Calculated properties

We ran r²SCAN on OsIr (P-6m2) and found that its magnetic moment per atom is 0.00 μ_B/atom.

When Ti$_{2}$MoCo$_{6}$Ni$_{3}$ (R3m) is calculated with r²SCAN, the magnetic moment per atom is 0.33 μ_B/atom.

When Ba$_{2}$Ac$_{3}$O$_{2}$N$_{2}$H (I4/mmm) is calculated with r2SCAN+rVV10, the volume is 20.8 Å³/atom.

We ran r²SCAN on the (11-20) LuScZrWRu$_{4}$ surface (R3m) and found that its surface energy σ is 2.24 J m⁻².

When CsYO$_{2}$ (R-3m) is calculated with r2SCAN+rVV10, the bulk modulus is 90 GPa.

When Ba$_{3}$Si$_{4}$Te (Pnma) is calculated with r²SCAN, the formation energy per atom is -0.84 eV atom⁻¹.

We ran r²SCAN on the (001) surface of Ni16TlAl10P2 (P4/mmm) (no spin) and found that its WF is 3.96 eV.

We ran r2SCAN+U on Ni6Al2O9 (P-31m) and found that its bulk modulus is 195 GPa.

When Y$_{2}$TeO$_{6}$ (P4$_{2}$/mnm) (temperature: 1600) is calculated with PET-MAD corrected by r2SCAN, by classical dynamics at 300 K, the coefficient of linear thermal expansion (CLTE) at 300 K from MD simulations using a DFT-corrected machine-learning potential is 1.1 ppm/K.

We ran r2SCAN+rVV10 on Ba$_{2}$CaMoO$_{6}$ (I4/m) and found that its self-trapped hole (STH) binding energy is 0.69 eV and its separation between the STH level and the top of the valence band is 2.10 eV.

We ran r2SCAN+rVV10 on Ag$_{2}$BeSiSe$_{2}$S$_{2}$ (Pc) and found that its volume is 20.6 Å³/atom.

We ran r²SCAN on AlGe8 (R-3m) and found that its ρ is 4.92 g/cm^3, its formation energy with respect to competing phases is 42 meV atom⁻¹, its cohesive energy (E$_{coh}$) is 3.81 eV atom⁻¹ and its density of states at the Fermi level is 0.09 per eV per atom.

We ran r²SCAN on Nb$_{3}$B$_{4}$ (Immm) and found that its ρ is 7.30 g/cm^3, its formation energy with respect to competing phases is -6 meV atom⁻¹, its cohesive energy (E$_{coh}$) is 7.11 eV atom⁻¹ and its density of states at the Fermi level is 0.28 per eV per atom. In the lab, Nb3B4 (Immm) shows a density of 7.277 g/cm³ (X-ray density).

When YAl(BO3)2 (Ibam) is calculated with r²SCAN, the volume is 10.8 Å³/atom.

We ran HSE on Cs$_{2}$Ti$_{6}$O$_{13}$ (C2/m) (non-spin-polarized) and found that its calculated E$_{gap}$ is 4.22 eV.

When the (001) Cs$_{2}$Cd$_{2}$Te$_{2}$S surface (C2/m) is calculated with r2SCAN+rVV10, the surface energy σ is 0.19 J m⁻².

We ran r2SCAN+rVV10 on the (110) surface of Li7BiS2 (I41md) and found that its surface energy σ is 0.59 J m⁻².

When Rb$_{2}$Y$_{2}$Ti$_{3}$O$_{10}$ (P2$_{1}$/c) is calculated with r²SCAN, the volume is 13.2 Å³/atom.

We ran r²SCAN on Gd2O3 (R-3m) and found that its ρ is 8.45 g/cm^3 and its cohesive energy (E$_{coh}$) is 6.93 eV atom⁻¹. Measurements on Gd2O3 (Ia-3) find a density of 7.61 g/cm³.

When Pt4Zn11Al (P-42m) is calculated with r²SCAN, the volume is 14.0 Å³/atom.

We ran r2SCAN+rVV10 on the (001) Ga(NH$_{2}$)F$_{2}$ surface (Pnma) (against: InP) and found that its ionization potential (semilocal DFT) is 8.55 eV and its semi-local DFT electron affinity (EA) is 3.25 eV.

We ran r²SCAN on Nb$_{6}$AuBi (Cmcm) (remark: with spin-orbit coupling) and found that its formation energy with respect to competing phases is 100 meV atom⁻¹.

When Li$_{5}$Ni$_{2}$Co$_{3}$O$_{10}$ (P-1) is calculated with r2SCAN+U, the volume is 8.2 Å³/atom.

We ran HSE on chalcopyrite magnesium silicon arsenide and found that its calculated E$_{gap}$ is 1.82 eV. Measurements on MgSiAs2 (I-42d) find a band gap of 1.83 eV.